Simulation summary

r²SCAN+D4+SOC run on Rb2SrCdSb2 in P-4m2 finished: calculated min. direct gap = 0.835 eV
HSE06 run on SrAuO2 in C2/m finished: calculated min. direct gap = 3.095 eV
HSE06 run on LiBSe2 in I-42d finished: calculated min. direct gap = 2.842 eV, hole effective mass mh* harmonically averaged over directions = 0.373 mₑ
DD-RSH-CAM run on CI3F3Si in C2/m, at 4.5 gigapascals finished: calculated min. direct gap = 4.639 eV
SCAN0 run on CoI3 in C2/m, -1.6% uniaxial strain along [010] finished: calculated min. direct gap = 2.531 eV
HSE06+D3 run on C4H16B5NO11 in P1, +1.5% biaxial strain in (001), no Poisson relaxation finished: calculated min. direct gap = 7.214 eV
PBEsol run on CsCl-type baria finished: calculated min. direct gap = 1.746 eV [experiment: BaO (NaCl type, Fm-3m): smallest direct gap 3.98 eV (single crystal, 2 K, direct gap at X point)]
OFR2 run on zinc-blende cadmium(II) selenide, +2.25% [111] uniaxial strain, lateral dimensions fixed finished: calculated min. direct gap = 0.664 eV [experiment: unstrained CdSe (sphalerite, F-43m): band gap 1.7 eV (300 K, direct)]
TM run on cesium hexafluorostannate(IV) (Cs2SnF6) in Fm-3m finished: calculated min. direct gap = 6.019 eV
optB86b-vdW run on C18H16O4S2 in P21/c finished: calculated min. direct gap = 2.690 eV
rVV10 run on C3HClTe3 in P21/c finished: calculated min. direct gap = 1.022 eV
HSE06 run on red lead (Pb3O4), -1% equibiaxial strain in (100) finished: calculated min. direct gap = 2.168 eV
DD-r²SCANH run on hafnium(IV) oxide (HfO2) in Pbca finished: calculated min. direct gap = 6.914 eV [experiment: HfO2 (phase not stated): smallest direct gap 5.9 eV]
DD-r²SCANH run on tellurite (tellurium(IV) oxide), +1.6% uniaxial strain parallel to [001] finished: calculated min. direct gap = 4.130 eV [experiment: unstrained TeO2 (Pbca): optical gap 3.7 eV (optical absorption)]
DSH run on C7H6Cl4N2O2 in Cc, at 2 gigapascals finished: calculated min. direct gap = 5.415 eV
HSE06 run on CaPb3Ge2O8 in C2, +0.5% uniaxial strain parallel to [010] finished: calculated min. direct gap = 4.093 eV, hole effective mass mh* harmonically averaged over directions = 1.468 mₑ, ΔE vs. the undeformed cell = 0.110 meV/atom, uniaxial stress (tension positive) = 0.458 GPa